Computed values

| Crystal | Symmetry | System | observed | Theory | Result |
|---|---|---|---|---|---|
| trigonal TaW2 | P-3m1, trigonal | - | - | PBEsol | crystal density 18.74 g/cm3; mean nearest-neighbour distance 2.753 angstrom; lattice parameter a 4.506 angstrom; c lattice constant 2.765 angstrom; mean W-site bond distance (CN = 8) 2.759 angstrom |
| cubic Na2O | Fm-3m, cubic | -3% [001] uniaxial strain, lateral dimensions fixed | - | HSE06 | calculated band gap E_g 3.51 eV |
| Ti2RuAl5 | P4/mmm | - | - | PBEsol | lowest ω_opt(Γ) (< 0 if imaginary) 86.35 1/cm |
| calcite-type GaBO3 | - | - | volume = 8.53 Å³/atom (100 K, diffraction) | LDA | volume 8.4 Å^3/atom |
| wurtzite CdSe | P63mc | - | shear modulus = 15.3 GPa, Young's modulus = 50 GPa, C11 = 74.9 GPa (single crystal, 298 K), C12 = 45.16 GPa (hexagonal, single crystal, 298 K), C13 = 39.3 GPa (hexagonal, point group 6mm, single crystal) | PBEsol | G_VRH 14.81 GPa; VRH Young's modulus 40.60 GPa; elastic stiffness constant C11 72.98 GPa; elastic stiffness constant C12 44.54 GPa; elastic stiffness constant C13 38.01 GPa |
| zinc-blende ZnSe | F-43m, cubic | (001)-plane biaxial strain: -2% | - | PBE | ΔE vs. the undeformed cell 4.734 meV atom⁻¹; mean in-plane normal stress in the tension-positive convention -1.555 GPa |
| cubic BeTe | F-43m, cubic | +1% [111] uniaxial strain, lateral dimensions fixed | unstrained BeTe (F-43m): smallest direct gap = 4.2 eV | HSE06 | calculated E_g^dir 4.360 eV |
| rhombohedral NaNCO | R3m, rhombohedral | (0001)-plane biaxial strain: -1% | - | GLLB-SC | hole conductivity effective mass (directional harmonic mean) 2.195 mₑ |
| MoCoCu2 | P4mm | on the lattice of TiCoCu2 | - | PBEsol | electronic density of states near the Fermi level (within about 0.2 eV) 1.127 states/eV per atom; avg. Fermi velocity v_F 1.707 10⁵ m/s; degree of spin polarisation around E_F -4.53 %; largest single-site spin moment (m_max) 0.106 μB; ħω_p (directional average) 3.383 eV; Drude ħω_p (ab-plane component) 3.145 eV |
| KO3Br | R3m | +3.6% biaxial strain in the (0001) plane | - | PBEsol | CBM effective mass 0.70 mₑ |
| rock-salt SrTe | Fm-3m, cubic | - | - | PBEsol | volume 36.2 Å^3/atom |
| rhombohedral KLaS2 | R-3m, rhombohedral | pressure: 1.5 GPa | KLaS2 (R-3m) at ambient pressure: volume = 28.79 Å³/atom (300 K, diffraction) | PBEsol | volume 27.2 Å^3/atom |